Calculated properties

With r2SCAN, we obtain for Ba2HgTeO6 (space group C2/m) a formation energy of -1.93 eV per atom. With r2SCAN+rVV10, we obtain for ThSi (space group Pnma) a volume of 24.2 Å³ per atom. In experiments on it, the volume is 24.08 Å³/atom (diffraction). Calculations on LiAcMo₆Se₆S₂ (space group P1̄) with r2SCAN+rVV10 yield a bulk modulus of 82 GPa. With r2SCAN+rVV10, we obtain for K₃TaO₄ (space group Pnma) a formation energy of -2.48 eV per atom. With r2SCAN+rVV10, we obtain for Ba4Sr12LaAsS16 (space group P-1) a bulk modulus of 52 GPa. With r2SCAN+U, we obtain for Sm₂NiMnO₆ (space group P2₁/c) (remark: 4f moments left out) a magnetic moment of 0.50 μB per atom. In experiments on it, the saturation moment per atom is 0.556 μB (polycrystal, SQUID-VSM at 5 K). Calculations on the (101) surface plane of Li₃B₂N₂ (space group Immm) with r2SCAN+rVV10 yield a work function of 2.74 eV. Calculations on NaTi₂(PO₄)₃ (space group R3̄c) with r2SCAN yield a density of 2.93 g/cm³, an energy above competing phases of -35 meV/atom and a cohesive energy of 5.82 eV/atom. With r2SCAN, we obtain for Mn2Co3Ga (space group Cmmm) a density of 8.36 g/cm³, an energy above competing phases of 45 meV/atom, a cohesive energy of 4.08 eV/atom and a states at Fermi level of 0.43 per eV per atom. With HSE06, we obtain for BSe (space group R3̄m) a volume of 18.5 Å³ per atom. With HSE06, we obtain for BaTmCuS₃ (space group Cmcm) (remark: 4f levels left out) a computed least direct gap of 2.33 eV and a computed band gap with spin-orbit coupling of 2.07 eV. Calculations on W₂O₅(SO₄) (space group P2₁/c) with HSE06+D3 yield a magnetic moment of 0.00 μB per atom. With r2SCAN, we obtain for the (101̄4) surface plane of CaPaBi₂ (space group R3̄m) an ionization energy of 3.99 eV. Calculations on ZnO (space group I4̄3d) with HSE06 yield a magnetic moment of 0.00 μB per atom. Measurements on ZnO (P63mc) find a saturation moment per atom of 0.0045 μB (298 K, defect-induced magnetism, 480 nm thick film, maximum versus thickness; bulk is diamagnetic, SQUID magnetometry). Calculations on Cu₃AuAl (space group P2₁3) with r2SCAN yield a magnetic moment of 0.00 μB per atom. With r2SCAN, we obtain for Li₂₃CuHf₁₂O₃₆ (space group C2) a formation energy of -2.96 eV per atom.